According to revPBE+D3, A15 IrTi₃ [Pm3̄n] has a cell volume per atom of 14.8 Å3/atom. When IrTi3 (Pm-3n) is measured, the volume is 15.71 Å³/atom (diffraction).
At the HSE06+D3 level, YbIn3 [Pm-3m] shows a cell volume per atom of 23.4 Å3/atom. Measurements on it find a volume of 24.60 Å³/atom (diffraction).
According to BLYP, cubic CsSnCl3 [Pm-3m] has a cell volume per atom of 38.0 Å3/atom. Experiment gives it a volume of 33.35 Å³/atom (diffraction).
At the PET-OMat (a learned potential that was trained on PBE), at its own relaxed structure and not DFT's level, AuHf₂ [I4/mmm] shows a cell volume per atom of 20.6 Å3/atom. In the lab, it shows a volume of 20.19 Å³/atom (diffraction).
At the vdW-DF-cx level, As₂In₂Sr [P6₃/mmc] shows a cell volume per atom of 28.1 Å3/atom.
According to SCAN, Cr2GaC [P63/mmc] has a cell volume per atom of 11.7 Å3/atom.
At the r2SCAN+D4 level, AlCe₃ [P6₃/mmc] shows a cell volume per atom of 26.0 Å3/atom. In the lab, it shows a volume of 29.27 Å³/atom (diffraction).
According to PBE0, Fe2CoGa [F-43m] has a cell volume per atom of 12.9 Å3/atom. In experiments on Fe2CoGa (Fm-3m), the volume is 11.99 Å³/atom (diffraction).
According to LDA, K2EuGeSe5 [P21/c] has a cell volume per atom of 26.6 Å3/atom. Experiment gives K2EuGeSe5 (P21/c) a volume of 29.22 Å³/atom (167 K, diffraction).
At the PBE0 level, YNiAl2 [Cmcm] shows a cell volume per atom of 17.6 Å3/atom.
At the r2SCAN level, CdIn₂S₄ [Fd3̄m] shows a cell volume per atom of 23.2 Å3/atom. Experiment gives it a volume of 22.48 Å³/atom (diffraction).
According to r2SCAN+U, columbite CoNb₂O₆ has a cell volume per atom of 11.4 Å3/atom. In experiments on it, the volume is 11.32 Å³/atom (diffraction).
According to AM05, PbSiO3 [P2/c] has a cell volume per atom of 15.3 Å3/atom. Measurements on it find a volume of 14.93 Å³/atom (diffraction).
At the rVV10 level, half-Heusler BiLuPt shows a cell volume per atom of 25.5 Å3/atom.
At the r2SCAN+D4 level, rock salt CNb [Fm3̄m] shows a cell volume per atom of 11.2 Å3/atom. In experiments on it, the volume is 11.16 Å³/atom (diffraction).
According to MS2, α-As₂Cd₃ [I4₁/acd] has a cell volume per atom of 25.2 Å3/atom. In experiments on it, the volume is 25.36 Å³/atom (100 K, diffraction).
According to LDA, CdSiO3 [P21/c] has a cell volume per atom of 12.2 Å3/atom. As measured, it has a volume of 12.62 Å³/atom (293 K, diffraction).
At the PBE level, Ba₂BiInS₅ [Cmc2₁] shows a cell volume per atom of 28.1 Å3/atom. Experimentally, it has a volume of 27.36 Å³/atom (293 K, diffraction).
According to MS2, alpha-PdSn₂ has a cell volume per atom of 21.9 Å3/atom. Experiment gives it a volume of 21.37 Å³/atom (diffraction).
According to PBE+U, Cu₆La₄MnS₁₀ [P1̄] has a cell volume per atom of 19.6 Å3/atom. As measured, it has a volume of 19.36 Å³/atom (diffraction).
At the B3LYP level, ferroelectric P₂S₆Sn₂ (remark: it relaxed far from the starting structure) shows a cell volume per atom of 45.4 Å3/atom. As measured, it has a volume of 22.86 Å³/atom (diffraction).
According to HSE06+D3, CdCl2-type CoCl2 [R-3m] (remark: D3 may have made this false) has a cell volume per atom of 20.5 Å3/atom. In experiments on it, the volume is 21.09 Å³/atom (diffraction).
At the PBE+D3 level, YbCl2 [Pbca] shows a cell volume per atom of 24.5 Å3/atom. In experiments on YbCl2 (Pbca), the volume is 25.61 Å³/atom (diffraction).
According to B3LYP, B1 AsPr has a cell volume per atom of 29.3 Å3/atom. Experiment gives it a volume of 26.96 Å³/atom (diffraction).
At the HSEsol level, beta-FeSe [P4/nmm] shows a cell volume per atom of 21.9 Å3/atom. Measurements on it find a volume of 19.65 Å³/atom (293 K, diffraction).
According to r2SCAN, Ba2CoWO6 [Fm-3m] has a cell volume per atom of 13.3 Å3/atom. When it is measured, the volume is 13.30 Å³/atom (diffraction).
According to SCAN, O₁₁Pr₂Te₄ [C2/c] has a cell volume per atom of 15.5 Å3/atom. Measurements on O11Pr2Te4 (C2/c) find a volume of 15.30 Å³/atom (diffraction).
At the rVV10 level, fluorite-type H₂Lu [Fm3̄m] shows a cell volume per atom of 10.7 Å3/atom. As measured, it has a volume of 10.62 Å³/atom (diffraction).
At the r2SCANh level, Nb₂S₁₁Tl₄ [P1̄] shows a cell volume per atom of 26.8 Å3/atom. In the lab, it shows a volume of 25.44 Å³/atom (diffraction).
According to optB88-vdW, 9R-BaO₃Ru [R3̄m] has a cell volume per atom of 13.9 Å3/atom. Experiment gives BaO3Ru (R-3m) a volume of 13.78 Å³/atom (diffraction).
According to RPBE, CoCr₂O₄ spinel has a cell volume per atom of 10.8 Å3/atom. In the lab, it shows a volume of 10.34 Å³/atom (diffraction).
According to B3LYP, FeB-type BMn has a cell volume per atom of 8.7 Å3/atom. In experiments on it, the volume is 8.59 Å³/atom (300 K, diffraction).